AlF3(211) surface (Pm-3m, #221) by r²SCAN -> γ_surf 1.05 J/m2
grattarolaite (Fe3O3(PO4)), temperature: 300 by PBEsol (remark: without scattering by spins) -> largest eigenvalue of the κl tensor at 300 K (Peierls–Boltzmann equation, DFT-PBEsol) 3.27 W/(m·K), average lattice thermal conductivity of the isotopically pure crystal at 300 K (BTE, PBEsol) 3.27 W/(m·K), phonon thermal conductivity in the a direction at 300 K from the BTE with PBEsol force constants 3.27 W/(m·K), κL along b at 300 K (BTE, PBEsol) 3.27 W/(m·K), c-axis lattice thermal conductivity at 300 K (BTE, PBEsol) 3.26 W/(m·K)
Ag2RuF6 (C2/m, #12) by r²SCAN -> crystallographic density Dx 5.40 g/cc, energy relative to the most stable decomposition products -22 meV atom⁻¹, atomisation energy per atom 3.59 eV/atom
CuInSnS4 (Imma) by strained cells' stresses (r²SCAN) -> longitudinal elastic stiffness given to AMSET 126 GPa
Cs4PaO5(110) surface (I4, #79) by r²SCAN -> ionization potential (IP) 2.82 eV
alpha-YAl3 by PBEsol -> room-temperature resistivity 18.0 uOhm cm
InHf3N2 (P63/mmc, #194) by r²SCAN -> root-mean-square band velocity at EF 3.61 10⁵ m/s, plasma energy along the a direction 3.05 eV, plasma frequency along the b axis 3.05 eV, ħω_p,c 2.78 eV
Mg14CdZnO16 (I4/mmm, #139) by HSE06 -> cell volume per atom 9.6 A^3/atom
KBaTa2O6 (P4/mmm) by G0W0 from r²SCAN -> quasiparticle band narrowing at the Fermi energy (G₀W₀ on top of r²SCAN) 5 %, G0W0 occupied bandwidth (r2SCAN starting point) 0.72 eV, Fermi-level renormalisation factor Z from single-shot GW on r²SCAN 0.653
TiCo4Al3 (R-3m) by r²SCAN -> cell volume per atom 11.8 A^3/atom
Ho2Pt2Cd3(111) surface (Cmmm, #65) by r²SCAN -> WF 3.82 eV
FeAs2 (Pnnm, #58) by DD-r²SCANH with spin-orbit coupling -> calculated bandgap 0.80 eV; vs observed: band gap = 0.2 eV (marcasite)
Zr6Tc5Au (Immm) by r²SCAN -> E_form -0.48 eV/atom
CuMgGaSe3 (Cm) by r²SCAN+rVV10 -> E_form -0.82 eV/atom
spinel AgIn5S8 by r²SCAN+rVV10 -> largest eigenvalue of κ_lat (r2SCAN, phonon BTE, T = 300 K) 2.45 W/(m·K), κL/κL,bulk for 50 nm grains at 300 K (r2SCAN+vdW) 49.1 %
ordered Mg0.75Zn0.25S (Pmn21, #31), temperature: 300 by Boltzmann equation in r²SCAN -> directionally averaged lattice thermal conductivity κL at 300 K from the r2SCAN phonon BTE 14.03 W/(m·K), smallest principal value of the lattice thermal conductivity tensor at 300 K from the Boltzmann transport equation with r²SCAN 12.61 W/(m·K), max/min LTC anisotropy at 300 K (DFT-r2SCAN + BTE) 1.17, r2SCAN average phonon linewidth-to-frequency ratio at 300 K 0.8 %, coherence fraction κC/(κP + κC) at 300 K from r2SCAN BTE calculations 1.40 %
WSn2 (Fddd, #70) by r²SCAN -> shear modulus G 80 GPa, Young's modulus 200 GPa
Sc4Zn3Ga (R-3m) by r²SCAN -> E_form -0.49 eV/atom
Nb3As (Pm-3n) by r²SCAN -> cell volume per atom 16.8 A^3/atom; vs observed: Nb3As (P42/n): volume = 17.22 Å³/atom (diffraction)
SrBi2O6 (P-31m, #162) by G0W0 from r²SCAN (with r²SCAN's spin-orbit coupling added) -> smallest direct bandgap in single-shot GW (G₀W₀) with spin–orbit effects 3.53 eV, calculated minimum direct gap minus fundamental gap from G0W0 with spin-orbit coupling 0.18 eV
Ti4C3S (P63/mmc, #194) by r²SCAN -> magnetization M 0.00 μ_B/atom
Au4InSb3 (P-6m2) by r²SCAN with spin-orbit coupling -> energy separation between the Fermi level and the nearest Weyl or Dirac point (r2SCAN) 0.55 eV, r2SCAN Weyl node separation Δk for the nodes nearest EF 0.063 Å⁻¹
Ag2BeSiTe4 (I-4), (110) surface by r²SCAN -> γ_surf 0.42 J/m2
BiAl2S4 (P4/nnc, #126) by strained cells' stresses (r²SCAN+rVV10) -> longitudinal elastic stiffness given to AMSET 59 GPa
orthorhombic DyAlO3 by harmonic phonons in HSE06 (as a correction to r²SCAN's) -> HSE06 mean phonon frequency ⟨ω⟩ 399.6 cm^-1, HSE06 zero-point energy 74.3 meV atom⁻¹, HSE06-calculated lowest vibrational frequency among modes that double the unit cell (negative for an unstable mode) 79 cm^-1, highest phonon wavenumber from the HSE06 hybrid functional 757 cm^-1
BaSr11Al4O16F4 (P422, #89) by HSE06 -> calculated bandgap 6.08 eV
Ce6WO12 (R-3, #148) by HSE06 -> calculated bandgap 1.10 eV
MgGeAs2 (I-42d) by r²SCAN -> largest eigenvalue of κ_lat (r2SCAN, phonon BTE, T = 300 K) 17.16 W/(m·K), r2SCAN isotope effect P = (κ_pure − κ_nat)/κ_nat on the lattice thermal conductivity at 300 K 2.3 %
FeIn3(001) surface (P42/mnm, #136) by r²SCAN -> γ_surf 0.79 J/m2
Mo5SiB2 (I4/mcm), (102) surface by r²SCAN -> γ_surf 2.88 J/m2
MgBe2Se3 (Cc, #9) by derived from AMSET without the carriers' screening of phonons (r²SCAN's bands fitted to HSE06's, with spin-orbit coupling), and from the phonons' Boltzmann equation (r²SCAN+rVV10) -> n-type zT_max at 900 K with κ_lat extrapolated from 300 K 0.165
As2TeSe2 (C2/m, #12) by strained cells' stresses (r²SCAN+rVV10) -> longitudinal elastic stiffness given to AMSET 51 GPa